First-principles data

rhombohedral Ga$_{13}$Ge$_{2}$ [R$\bar{3}$m, No. 166] by r2SCAN => lattice parameter a 8.317 Å, c lattice constant 17.47 Å
InN [F-43m], Fe substituting for In, 1 in 16 by PBEsol => lattice parameter a 4.947 Å, mean distance between the dopant and its 4 nearest neighbours 1.968 Å, relative change in mean atomic volume -1.841 %
tetragonal Cu$_{3}$Pt$_{2}$Co$_{3}$ [P$\bar{4}$m2, No. 115] by PBEsol => lattice parameter a 3.642 Å, c lattice constant 7.272 Å
orthorhombic ordered Hf$_{0.25}$Zr$_{0.75}$C [Cmmm, No. 65], substitutional molybdenum impurity at the hafnium site, -2.4% (110) epitaxial strain, dopant fraction 1/4 by PBEsol => lattice parameter a 6.423 Å, cell length b 6.622 Å, c lattice constant 4.542 Å, mean distance between the dopant and its 6 nearest neighbours 2.240 Å, relative change in mean atomic volume -0.778 %
TaWS2Se2 [P-6m2] by PBE+D3(BJ) => lattice parameter a 3.291 Å, c lattice constant 12.33 Å
monoclinic Al$_{5}$BP$_{6}$ [Cm, No. 8] by PBE => lattice parameter a 12.53 Å, cell length b 3.764 Å, c lattice constant 10.81 Å
tetragonal GeSi$_{2}$C$_{2}$Sn [I$\bar{4}$m2, No. 119] by PBE => lattice parameter a 3.516 Å, c lattice constant 15.34 Å, theoretical density 4.755 g cm⁻³, mean distance to the closest neighbouring atom 2.096 Å, shortest interatomic contact 2.010 Å
cubic ordered Al$_{0.25}$Ga$_{0.75}$As [Pm$\bar{3}$m, No. 221], substitutional mercury impurity at the aluminum site, 1 out of 4 by PBEsol => lattice parameter a 5.315 Å, mean distance between the dopant and its 6 nearest neighbours 2.770 Å, relative change in mean atomic volume 1.420 %
orthorhombic Sn$_{2}$In$_{2}$Au [Aea2, No. 41] by PBEsol => lattice parameter a 6.292 Å, cell length b 6.558 Å, c lattice constant 11.83 Å
RbTlO [P4/nmm] by PBEsol => lattice parameter a 5.076 Å, c lattice constant 7.196 Å
monoclinic MoTi$_{3}$N$_{2}$ [C2, No. 5] by r2SCAN => lattice parameter a 5.900 Å, cell length b 8.593 Å, c lattice constant 4.168 Å, theoretical density 5.938 g cm⁻³, mean distance to the closest neighbouring atom 2.025 Å, average distance from Ti to its 3 nearest neighbors 2.069 Å
monoclinic ordered Ge$_{0.1}$Si$_{0.9}$ [Cm, No. 8] by r2SCAN => lattice parameter a 12.80 Å, cell length b 3.862 Å, c lattice constant 9.455 Å
cubic PbAu$_{2}$ [Fd$\bar{3}$m, No. 227] by PBE => lattice parameter a 8.130 Å [experiment: a = 7.93 Å (cF24)]
hexagonal Mo$_{2}$K$_{3}$O$_{7}$I [P6$_{3}$/mmc, No. 194], substitutional tungsten impurity at the molybdenum site, 1 out of 4 by PBEsol => lattice parameter a 6.104 Å, c lattice constant 15.73 Å, mean distance between the dopant and its 4 nearest neighbours 1.795 Å, relative change in mean atomic volume 0.447 %
Cs3Bi2Br9 [P-3m1] by PBEsol => lattice parameter a 7.911 Å, c lattice constant 9.811 Å, theoretical density 4.796 g cm⁻³, mean distance to the closest neighbouring atom 3.034 Å, average distance from Bi to its 6 nearest neighbors 2.842 Å [experiment: a = 7.967, c = 9.842 Å (layered vacancy-ordered perovskite, 300 K, powder XRD), density = 4.65 g/cm³]
cubic ZnN$_{2}$O$_{6}$ [Pa$\bar{3}$, No. 205], substitutional aluminum impurity at the zinc site, 1 out of 4 by PBEsol => lattice parameter a 7.399 Å, mean distance between the dopant and its 6 nearest neighbours 1.904 Å, relative change in mean atomic volume -3.981 %
trigonal SnCSi [P3m1, No. 156], substitutional antimony impurity at the tin site (4-fold site), 1 out of 8 by PBEsol => lattice parameter a 3.653 Å, c lattice constant 8.932 Å, mean distance between the dopant and its 4 nearest neighbours 2.184 Å, relative change in mean atomic volume 0.128 %
W3MoS8 [P-6m2] by PBE+D3(BJ) => lattice parameter a 3.152 Å, c lattice constant 24.22 Å
ZnSiAsSb, thin film exposing the (11$\bar{2}$0) face, ~8 Å thick, indexed on the ordered crystal's axes by PBEsol => lattice parameter a 7.086 Å, cell length b 7.101 Å, mean distance to the closest neighbouring atom 2.398 Å, height difference Δz between the highest and lowest atoms 6.892 Å
half-Heusler LiMgP [F-43m] by PBEsol => lattice parameter a 5.969 Å, theoretical density 1.944 g cm⁻³, mean distance to the closest neighbouring atom 2.584 Å, average distance from P to its 8 nearest neighbors 2.584 Å [experiment: a = 6.01 Å (cubic MgAgAs type (C1b, half-Heusler), X-ray powder diffraction)]
orthorhombic GeO$_{2}$ [C222$_{1}$, No. 20] by PBEsol => lattice parameter a 5.034 Å, cell length b 9.020 Å, c lattice constant 8.647 Å, theoretical density 3.540 g cm⁻³, mean distance to the closest neighbouring atom 1.741 Å, shortest interatomic contact 1.729 Å [experiment: GeO2 (phase not stated): density = 4.28 g/cm³]
hexagonal MoZrN$_{2}$ [P$\bar{6}$m2, No. 187], substitutional chlorine impurity at the nitrogen site, 1 out of 18 by PBE => lattice parameter a 3.115 Å, c lattice constant 5.527 Å, mean distance between the dopant and its 7 nearest neighbours 2.593 Å, relative change in mean atomic volume 5.150 %
GaB2P3 [I-4m2], S substituting for P (next to 2 B), 1 in 15 by PBE => lattice parameter a 3.398 Å, c lattice constant 14.97 Å, mean distance between the dopant and its 2 nearest neighbours 2.061 Å, relative change in mean atomic volume -0.038 %
rhombohedral AlInNSb [R3m, No. 160] by LDA => lattice parameter a 3.841 Å, c lattice constant 19.58 Å
monoclinic Al$_{5}$Ag [P2/m, No. 10], substitutional titanium impurity at the aluminum site (next to 1 Ag and 11 Al), 1 out of 30 by LDA => lattice parameter a 4.846 Å, cell length b 2.859 Å, c lattice constant 6.838 Å, mean distance between the dopant and its 12 nearest neighbours 2.791 Å, relative change in mean atomic volume -0.286 %
bcc Fe [Im-3m], Nb substituting for Fe, 1 in 32 by PBEsol => lattice parameter a 2.805 Å, mean distance between the dopant and its 8 nearest neighbours 2.484 Å, relative change in mean atomic volume 2.080 %
trigonal HfSTe [P3m1, No. 156], substitutional arsenic impurity at the sulfur site, 1 out of 9 by PBE+D3(BJ) => lattice parameter a 3.731 Å, c lattice constant 6.262 Å, mean distance between the dopant and its 3 nearest neighbours 2.612 Å, relative change in mean atomic volume 0.185 %
TiMo3Se3Te5 [P3m1], As substituting for Se (site 3 of 3), 1 in 9 by rev-vdW-DF2 => lattice parameter a 3.494 Å, c lattice constant 26.92 Å, mean distance between the dopant and its 3 nearest neighbours 2.547 Å, relative change in mean atomic volume -0.201 %
GeSi5N8 [Pm] by r2SCAN => lattice parameter a 7.660 Å, cell length b 2.934 Å, c lattice constant 7.683 Å
rhombohedral Ti$_{4}$TaC$_{5}$ [R$\bar{3}$m, No. 166], substitutional nitrogen impurity at the carbon site (site 2 of 3), dopant: N, 20% by PBEsol => lattice parameter a 3.055 Å, c lattice constant 37.29 Å, mean distance between the dopant and its 6 nearest neighbours 2.185 Å, relative change in mean atomic volume -0.911 %
Ni$_{2}$Lu Laves phase, substitutional scandium impurity at the lutetium site, dopant: Sc, 12.5% by PBE => lattice parameter a 7.071 Å, mean distance between the dopant and its 16 nearest neighbours 2.945 Å, relative change in mean atomic volume -0.876 %
trigonal MoHfCN [P3m1, No. 156] by PBEsol => lattice parameter a 2.970 Å, c lattice constant 5.734 Å, theoretical density 11.39 g cm⁻³, mean distance to the closest neighbouring atom 2.198 Å, shortest interatomic contact 2.158 Å